Simulation summary

rhombohedral MgSiN2 (space group #166) by HSE06 hybrid DFT -> E_form -0.98 eV atom⁻¹
monoclinic S5O8Cl6 (space group #5) by r2SCAN+D4 -> mass density 2.07 g/cm^3, signed distance to the hull of all other phases (positive above) 133 meV per atom
KAlTe2 (space group Pna21) by HSEsol -> E_form -0.87 eV atom⁻¹
LiTlO2 (space group I-42d) by r2SCAN meta-GGA -> E_form -1.22 eV atom⁻¹
rhombohedral Pa4VS5 (space group #166) by r2SCAN meta-GGA (remark: the magnetic order is undecided) -> magnetization M 0.04 μ_B/atom
BaSrFeNbO6 (space group F-43m) by r2SCAN meta-GGA -> magnetization M 0.00 μ_B/atom
tetragonal AgNbO3 (space group #108) by r2SCAN meta-GGA -> magnetization M 0.00 μ_B/atom
tetragonal CsICl (space group #139) by HSE06 hybrid DFT -> computed min. direct gap 3.17 eV
tetragonal NeHg2Cl4 (space group #82) by HSE06 hybrid DFT -> computed band-gap energy 3.03 eV
LiAuCl2 (space group P42/mbc) by r2SCANh -> computed min. direct gap 3.05 eV, bandgap calculated with spin–orbit coupling (SOC) 2.94 eV, mass density 5.06 g/cm^3, signed distance to the hull of all other phases (positive above) 51 meV per atom
triclinic Rb3As7 (space group #2) by r2SCAN+rVV10 -> computed min. direct gap 1.68 eV
GdIr4B5 (space group P-4) by r2SCAN meta-GGA -> V/N 12.6 Å³ per atom
tetragonal Ca4ZnInS4 (space group #139) by r2SCAN+rVV10 -> E_form -1.77 eV atom⁻¹
AlCr3N4 (space group I4/mmm) by r2SCAN meta-GGA -> computed band-gap energy 0.68 eV
orthorhombic SbOF (space group #39) by GGA-PBE -> E_form -1.74 eV atom⁻¹
monoclinic ReN2 (space group #14) by r2SCAN meta-GGA -> E_form 0.84 eV atom⁻¹
tetragonal CeRe4B4 (space group #86) by GGA-PBE -> maximum atomic magnetic moment μ_max 0.28 μ_B, spontaneous magnetization 0.04 T, abs(P(E_F)) 21 %, lowest energy among non-FM spin configurations, referenced to FM 1 meV per magnetic atom
orthorhombic LaVO3 by r2SCAN+rVV10 -> E_form -3.36 eV atom⁻¹
hexagonal CsAlI4 (space group #186) by r2SCAN+rVV10 -> magnetization M 0.00 μ_B/atom
orthorhombic Na3Mn3BiP2 (space group #59) by r2SCAN+rVV10 -> V/N 20.7 Å³ per atom
CsCl-type LuAg by r2SCAN meta-GGA -> E_form -0.31 eV atom⁻¹
orthorhombic Yb2NiSi (space group #38) by GGA-PBE -> V/N 21.6 Å³ per atom
rhombohedral NaLu2TaO6 (space group #146) by HSE06 hybrid DFT -> computed min. direct gap 6.36 eV
tetragonal ScPt5Ge (space group #123) by r2SCAN meta-GGA -> rigidity modulus 85.6 GPa, E 226 GPa
rhombohedral Rb2LaS2 (space group #166) by r2SCAN+rVV10 -> E_form -1.72 eV atom⁻¹
orthorhombic Li2BaGe (space group #59) by GGA-PBE -> V/N 25.3 Å³ per atom
Ca2ZnBi2 (space group Pmc21) by r2SCAN+rVV10 -> bulk elastic modulus 41 GPa
Pb2Bi2O4S (space group Cmmm) by rev-vdW-DF2 -> E_form -1.02 eV atom⁻¹
Rb2Be3(CN2)4 (space group C222) by HSE06 hybrid DFT -> computed min. direct gap 5.10 eV
cubic Ba2LaPaO6 (space group #225) by r2SCAN meta-GGA -> mass density 6.64 g/cm^3, signed distance to the hull of all other phases (positive above) 85 meV per atom, cohesive energy (E_coh) 6.63 eV atom⁻¹
triclinic RbCON4H (space group #2) by r2SCAN meta-GGA -> V/N 14.0 Å³ per atom [measured: volume 14.21 Å³/atom (298 K, diffraction)]
monoclinic K3Ho(PO4)2 (space group #11) by r2SCAN meta-GGA -> V/N 13.7 Å³ per atom